| Formula | Space group | System | Theory | Remark | Mean atomic volume [Å³ per atom] | measured |
|---|---|---|---|---|---|---|
| tin(IV) chloride | C2/c, #15 | pressurized to 3 GPa | HSE06+D3(BJ) | - | 24.8 | - |
| HfAlNaO4 | I-4, #82 | - | TM | - | 15.9 | - |
| AlInSbBi | Pmm2, #25 | - | DFT-r2SCAN | - | 33.7 | - |
| AuAg2Cs3Cl6 | C2/m, #12 | - | rev-vdW-DF2 | - | 49.0 | - |
| KRb2BiF6 | R3 | - | vdW-DF-cx | - | 21.0 | KRb2BiF6 (Fm-3m): volume = 20.56 Å³/atom (diffraction) |
| Au2MgSiTe4 | I-42m, #121 | - | DFT-r2SCAN | - | 30.6 | - |
| NbVB2 | Pmc21 | - | DFT-HSE06 | - | 10.1 | - |
| In6P3SbAs2 | Cm, #8 | - | MACE-MPA-0 (machine-learned potential) | - | 29.0 | - |
| Sn2SeS3 | C2, #5 | - | r2SCAN+rVV10 | doubtful: it relaxed to a cell whose proportions differ from the given one's by over 8% | 28.0 | - |
| ZnCuNiMg | F-43m, #216 | pressurized to 5 GPa | DFT-PBEsol | - | 12.4 | - |
| La2Pt2Al | Immm | - | MACE-MPA-0 (machine-learned potential) | - | 23.4 | - |
| zinc telluride | P42/mnm, #136 | - | DFT (LDA) | - | 29.4 | ZnTe (F-43m): volume = 28.22 Å³/atom (diffraction) |
| 3R-indium monoselenide | - | biaxially strained by -2% in the (0001) plane | r2SCAN+D4 | - | 29.1 | - |
| gahnite (zinc aluminate) | - | under uniaxial strain of -2.25% in the [110] direction | DFT-PBEsol | - | 9.4 | unstrained ZnAl2O4 (Fd-3m): volume = 9.44 Å³/atom (diffraction) |
| Li2PbGeS4 | I-42m | -1.2% uniaxial strain along [001] | DFT-PBEsol | - | 20.2 | - |
| Sr2TaO4 | I4/mmm | at 2 GPa | r2SCAN+rVV10 | - | 14.2 | - |
| Ni5TiP | P4/mmm, #123 | - | PET-OMat-S (machine-learned potential) | - | 11.8 | - |
| wurtzite cadmium sulphide | P63mc, #186 | under uniaxial strain of -1% in the [0001] direction | PET-OMat-S (machine-learned potential) | - | 26.1 | unstrained CdS (P63mc): volume = 25.12 Å³/atom (diffraction) |
| PtPdTi2Ge2 | P-4m2, #115 | - | DFT-r2SCAN | - | 17.4 | - |
| BiSnCu | F-43m, #216 | pressurized to 4.5 GPa | GAM | - | 24.3 | - |
| GaZn2Rh6Hf3 | Immm, #71 | pressurized to 15 GPa | DFT-PBEsol | - | 14.0 | - |
| CuSrSF | P4/nmm, #129 | - | DFT (LDA) | - | 15.6 | volume = 16.94 Å³/atom (diffraction) |
| Ba2H2Br3Cl | Pm | - | N12 | - | 27.6 | - |
| orthorhombic lanthanum indate | - | under uniaxial strain of -2.25% in the [100] direction | AM05 | - | 13.9 | unstrained LaInO3 (Pnma): volume = 13.97 Å³/atom (295 K, diffraction) |
| Zn2CdSe3 | P3m1, #156 | - | WC | - | 24.2 | - |
| V2Ta2CN | Pm, #6 | - | BLYP | - | 12.8 | - |
| Ga2AuLa | R-3m, #166 | - | r2SCAN+SOC | - | 22.1 | - |
| germania | Cmc21, #36 | - | DFT (LDA) | - | 10.5 | GeO2 (P42/mnm): volume = 9.26 Å³/atom (diffraction) |
| AgPtY2 | P4/mmm, #123 | - | DFT-r2SCAN | - | 22.4 | - |
| Pb3Si11 | I-4m2, #119 | - | DFT-PBEsol | - | 23.5 | - |
| ZnMgSSe | R3m, #160 | biaxially strained by +3% in the (10-10) plane | DFT-r2SCAN | - | 23.5 | - |
| SnW2P | P4mm, #99 | - | PET-OMAD-S (machine-learned potential) | - | 16.5 | - |